Crystal  Symmetry  System  Functional  Remark  Work function [eV]  measured
Sc2NiGa  -  slab model of the (110) surface, slab thickness of about 9 Å, indexed in the ordered cell, Ni atoms nearest the surface replaced with Pd  v2-sregTM  -  3.91  -
Nb2IrCo3  P63/mmc  (10-10) face, slab thickness = 12.3 Å  PBEsol  -  4.31  -
VCo2Si3  R3m  (11-20) face, slab thickness = 7.5 Å  HISS  -  4.85  -
Ni7In3  C2/m  (100) surface, 19.5 Å film  PBEsol  -  4.40  -
Ti3Cu2Al4  C2/m  (001) face, slab thickness = 13.5 Å  BEEF-vdW  -  4.37  -
Nb3Ru4Al  P4/mmm  (110) face, slab thickness = 6.5 Å  r2SCAN+SOC  -  4.55  -
CoPt  -  slab model of the (10-10) surface, approx. thickness 9 Å, Al instead of the outermost Pt  r2SCAN  -  4.97  -
ScNb2B6  P6/mmm  (10-10) surface, 18.6 Å film  r2SCAN+D3(BJ)  -  4.92  -
Ca2Rh  I4/mcm  (101) face, slab thickness = 11.5 Å  PBEsol  -  2.97  -
Mo2Zn  -  slab model of the (10-10) surface, approximately 12 Å thick, {211} in cubic notation, with aluminum replacing the outermost molybdenum  PBEsol  -  4.60  -
FeAlGe  P4/nmm  (001) face, slab thickness = 10.9 Å  HSE06  -  3.94  -
Zr3TaSe8  C2/m  2D slab, N = 2 layers  r2SCAN+D3(BJ)-ATM  -  5.14  -
SrNiGa3  I4mm  (100) face, slab thickness = 10.7 Å  LDA  -  3.92  -
Ta4Pt5Zn  P4/mmm  (101) face, slab thickness = 11.1 Å  HSE06  -  4.36  -
Y2RhGa3  -  slab model of the (10-10) surface, slab thickness of about 14 Å, indexed in the ordered cell, Ga atoms nearest the surface replaced with Al  HSE06  -  3.17  -
NpPd2Ge2  I4/mmm  (100) surface, 6.2 Å film  PBEsol  -  4.05  -
Ni3Ti-type TiPt3  -  (0001) face, slab thickness = 11.2 Å  r2SCAN  -  5.27  TiPt3 (Pm-3m): work function 5.02 eV (single crystal, (111) face, ultraviolet photoelectron spectroscopy)
ZnSiSb2  I-42d  (110) face, slab thickness = 6.4 Å  r2SCAN+D4  doubtful  4.93  -
Ca2CuFeO3Se  P4/nmm  (100) face, slab thickness = 5.7 Å  PBEsol  -  3.46  -
La3Cu  Imm2  (100) face, slab thickness = 3.6 Å  r2SCAN+SOC  -  2.84  -
Ca6NiAs2  P-62m  (10-10) face, slab thickness = 6.8 Å  HSE06  -  2.65  -
Sc3Ta2NbC6  -  slab model of the (010) surface, approximately 14 Å in thickness, {11-20}-oriented in the parent hexagonal frame, zirconium in place of the outermost scandium  HISS  -  3.87  -
Mg5Hf3  P4/mmm  (110) surface, 4.4 Å film  MS0  -  3.48  -
RuRh4Pt4  -  slab model of the (100) surface, slab thickness of about 8 Å, surface indexed in the ordered cell  r2SCAN  -  4.78  -
SrMgPd4Sn2  R-3m  (11-20) surface, 4.5 Å film  rev-vdW-DF2  -  3.86  -
Nb6MoRu  I4/mmm  (100) face, slab thickness = 11.3 Å  HSE06  -  4.42  -
WMo2Ge6  Fmmm  (100) surface, 9.3 Å film  PBEsol  -  4.41  -
Sr2PdCuAs4  -  slab model of the (110) surface, slab thickness of about 8 Å, surface indexed in the ordered cell  PBEsol  -  3.78  -
Y2Au2Pb  P42/mnm  (100) surface, 15.9 Å film  HSE06  -  3.51  -
AuAg2S2  I4/mmm  (101) face, slab thickness = 7.2 Å  vdW-DF-C09  -  5.48  -
RhPt2Zn  I4/mmm  (100) face, slab thickness = 5.8 Å  PBEsol  -  5.28  -
CoAu5  -  slab model of the (101) surface, approximately 11 Å thick, {331} in cubic notation, with zinc replacing the outermost gold  r2SCAN  -  4.56  -